Computed values

compound & space group & case & theory & remark & result & observed \\
\hline
M'-LuTaO$_{4}$ & - & P = 5 GPa & HSE06@PBE & - & computed min. direct gap 6.284 eV & - \\
CaLa$_{2}$SnO$_{6}$ & #14 & - & MACE-MPA-0 (machine-learned potential) & - & bulk modulus 124 GPa & - \\
TiSiC$_{2}$ & #156 & - & PW91 & - & computed min. direct gap 0.681 eV & - \\
Zr$_{2}$TiC & #194 & (0001)-plane biaxial strain: -1.6% & PET-OMat-S (machine-learned potential) & - & volume 17.1 Å^3/atom & - \\
BiPb$_{2}$TaO$_{6}$ & #25 & - & DFT-r2SCAN & - & D$_{calc}$ 8.843 g cm⁻³; mean nearest-neighbour distance 2.087 Å; unit cell dimension a 3.921 Å; lattice constant b 7.962 Å; c lattice constant 5.415 Å; ⟨d$_{NN}$⟩ (Bi site, 6-fold coordination) 2.430 Å & - \\
Ca$_{2}$Ti$_{4}$V$_{2}$O$_{13}$ & #12 & - & DFT-r2SCAN & - & magnetization M 0.19 μ_B/atom & - \\
CdHgTe$_{2}$ & #187 & initial structure: P$\bar{6}$m2 & DFT-PBE & - & unit cell dimension a 4.901 Å; c lattice constant 6.947 Å; D$_{calc}$ 6.530 g cm⁻³; mean nearest-neighbour distance 2.829 Å; minimum distance from Hg to any other atom 2.829 Å & - \\
hcp Ag & #194 & initial structure: hcp & DFT (LDA) & - & density of states N(E) averaged over approximately E$_{F}$ ± 0.2 eV 0.284 states/eV per atom; average v$_{F}$ 13.42 10⁵ m/s & - \\
NiCu3 & R-3m & +0.5% biaxial strain in the (0001) plane & DFT (LDA) & - & density of states N(E) averaged over approximately E$_{F}$ ± 0.2 eV 0.537 states/eV per atom; average v$_{F}$ 5.282 10⁵ m/s; strain energy 0.754 meV atom⁻¹; mean in-plane stress (negative in compression) 2.001 GPa & - \\
GeC & #6 & ε_[100] = +1%, uniaxial & DFT-r2SCAN & - & distance from C to its farthest first-shell neighbor 1.992 Å; avg. transverse strain ε$_{T}$ -0.123 % & - \\
rock-salt CaTe & #225 & - & DFT-r2SCAN & - & computed min. direct gap 3.062 eV & - \\
Sn$_{4}$Ge$_{3}$C & #215 & ε_[111] = -1.2%, uniaxial & DFT-PBEsol & doubtful & density of states N(E) averaged over approximately E$_{F}$ ± 0.2 eV 0.119 states/eV per atom & - \\
AlN & F-43m & +2% biaxial strain in the (111) plane & PBE+D3(BJ)-ATM & - & volume 10.8 Å^3/atom & unstrained AlN (P63mc): volume = 10.43 Å³/atom (diffraction) \\
ScVBr$_{6}$ & #162 & ε_[1$\bar{1}$00] = -2%, uniaxial & optB88-vdW & - & magnetization M 0.25 μ_B/atom & - \\
MoMn$_{3}$O$_{8}$ & #10 & - & DFT-PBE & - & ΔE$_{f}$ -1.77 eV per atom & - \\
TiPtSi & #216 & ε_[001] = +0.5%, uniaxial & DFT-PBE & - & static ε$_{r}$ 23.5 & - \\
InGa3P3Sb & Pmm2 & - & optB88-vdW & - & volume 24.7 Å^3/atom & - \\
KScTi$_{2}$O$_{6}$ & #38 & - & DFT-PBE & - & volume 12.3 Å^3/atom & - \\
Ge$_{5}$C$_{3}$ & #215 & +2% uniaxial deformation along [001], cell otherwise fixed & PET-OMat-S (machine-learned potential) & - & strain energy 4.048 meV atom⁻¹; σ$_{uniaxial}$ (tensile > 0) 4.306 GPa & - \\
NbTiSe$_{3}$Te & #156 & (0001)-plane biaxial strain: +0.75% & r2SCAN+rVV10 & - & strain energy 1.210 meV atom⁻¹; mean in-plane stress (negative in compression) 1.219 GPa & - \\
Hf$_{4}$VN$_{3}$ & #194 & - & DFT-PBEsol & - & D$_{calc}$ 12.72 g cm⁻³; mean nearest-neighbour distance 2.312 Å; unit cell dimension a 3.151 Å; c lattice constant 24.51 Å; ⟨d$_{NN}$⟩ (V site, 12-fold coordination) 2.999 Å & - \\
alpha-Si$_{3}$N$_{4}$ & #159 & (0001)-plane biaxial strain: +3% & DFT-PBEsol & - & volume 11.1 Å^3/atom & unstrained Si3N4 (P31c): volume = 10.49 Å³/atom (diffraction) \\
TaBi2SbO10 & P4mm & at 3 GPa & DFT-PBEsol & - & density of states N(E) averaged over approximately E$_{F}$ ± 0.4 eV 0.200 states/eV per atom & - \\
LiErTa & #194 & - & DFT-PBE & - & ΔE$_{f}$ 0.46 eV per atom & - \\
Mg$_{4}$CdO$_{5}$ & #87 & - & DFT-r2SCAN & - & computed band gap E$_{g}$ 3.12 eV & - \\
Cd$_{2}$MnTe$_{3}$ & #8 & ε_[010] = +3%, uniaxial & PET-OMat-S (machine-learned potential) & - & volume 35.1 Å^3/atom & - \\
Ga$_{5}$AlN$_{6}$ & #8 & (001)-plane biaxial strain: -1.6% & DFT-PBEsol & - & strain energy 6.745 meV atom⁻¹; mean in-plane stress (negative in compression) -6.002 GPa & - \\
CaTiAsBr & #25 & - & PET-OMat-S (machine-learned potential) & - & bulk modulus 44 GPa & - \\
Pd$_{2}$Te$_{2}$SeS & #156 & - & DFT (LDA) & doubtful: it includes the strain energy of another functional's geometry & ΔE$_{f}$ -0.34 eV per atom & - \\
Nb$_{2}$CoAl & #216 & - & DFT-PBE & - & volume 15.6 Å^3/atom & - \\
Fe$_{2}$Sb & #129 & - & SevenNet-0 (machine-learned potential) & doubtful: it relaxed to a cell whose proportions differ from the given one's by over 8% & ΔE$_{f}$ -0.05 eV per atom & - \\
FeCoNi$_{2}$ & #164 & - & EAM (force field) & - & G$_{Hill}$ 64.09 GPa; Hill-averaged Young's modulus 170.0 GPa; second-order elastic constant C$_{11}$ 255.2 GPa; second-order elastic constant C$_{12}$ 144.9 GPa; second-order elastic constant C$_{13}$ 86.99 GPa; second-order elastic constant C$_{33}$ 318.2 GPa & - \\